First-principles data

spinel ZnIn₂O₄ [Fd-3m] | PET-MAD-S 1.6 (machine-learned potential) | isotropic shear modulus μ (Hill approximation): 61.76 GPa | polycrystalline Young's modulus (Hill): 163.4 GPa | second-order elastic constant C11: 216.0 GPa | second-order elastic constant C12: 122.5 GPa | second-order elastic constant C44: 74.41 GPa | Hill-averaged Poisson ratio: 0.323
Ge₂InSbTe₅ [P3m1], [11-20] axis strained uniaxially by -0.5% | rev-vdW-DF2 | V/N: 29.8 Å^3/atom
Sn2S3Se [P3m1], +1.5% biaxial strain in the (0001) plane | HSE06@PBE | theoretical bandgap energy: 1.29 eV
ZrHfO4 [P-4m2] | PBE (remark: doubtful: it includes the strain energy of another functional's geometry) | formation energy from the elements: -3.48 eV atom⁻¹
Si₂CGe [I-42d], +1% equibiaxial strain in (001) | LDA | electron effective mass m*: 0.24 m_0
Ga₃P₂As [P3m1], under +5.4% shear between [1-100] and [0001] | PBEsol | mean NN distance: 2.362 Å | shortest Ga–neighbor distance in the first coordination shell: 2.352 Å | d_max from Ga to its first coordination shell: 2.447 Å
ZnHgSSe [P3m1] | HSE06@PBE | theoretical bandgap energy: 1.18 eV
VMnP [P4/nmm] | PBEsol | density of states N(E) averaged over approximately E_F ± 0.2 eV: 0.795 states/eV per atom | spin polarization around the Fermi energy: -28.12 % | maximum local spin moment: 1.459 μ_B
ZnGeN2 [P3m1], on the lattice of ZnSiN2 | revPBE (remark: without LO-TO splitting) | top zone-centre optical mode: 827 cm-1 [measured: unstrained ZnGeN2 (Pna21): highest zone-centre phonon 785.9 cm⁻¹ (single crystal, polarized micro-Raman)]
TiMoN [I-4m2], +2% uniaxial strain along [001], other dimensions held | RPBE | density of states N(E) averaged over approximately E_F ± 0.2 eV: 0.625 states/eV per atom
HgTe [F-43m] | PBEsol | V/N: 34.6 Å^3/atom [measured: volume 34.01 Å³/atom (diffraction)]
BeZnSeTe [P3m1], +1.5% equibiaxial strain in (0001) | PBEsol | electron effective mass m*: 0.23 m_0